compound; space group; case; theory; remark; theoretical E_g (direct) [eV]; experiment
stannite-type CdCu2SiTe4; -; external pressure of 4 GPa; hybrid DFT (HSE06); -; 1.445; -
trigonal tin silicide SnSi5; P3m1; -; DFT (PBE); doubtful: the gap is so narrow that the bands may be crossed or inverted; 0.351; -
tetragonal lead calcium tin oxide PbCaSn2O6; P4/mmm; in the PbCaTi2O6 lattice; rev-vdW-DF2; -; 3.590; -
orthorhombic AlGaNP; Pmc21; +0.75% biaxial strain parallel to (001); DFT (r2SCAN); -; 0.668; -
cubic cadmium difluoride; -; uniaxially strained by -3% along [110]; WC; -; 3.362; unstrained CdF2 (Fm-3m): smallest direct gap = 8.7 eV
orthorhombic BaPbO3 (barium lead oxide); Imma; -; PBE+D3(BJ); -; 0.251; -
spinel MgRh2O4; Fd-3m; -; HSE06@PBE; doubtful: the step to a band edge, which was taken from another method's bands, may not hold here; 2.986; -
tungsten molybdenum selenide WMoSe4; -; two-dimensional crystal, biaxially strained in plane by +1%; PBE0@PBE; -; 2.535; -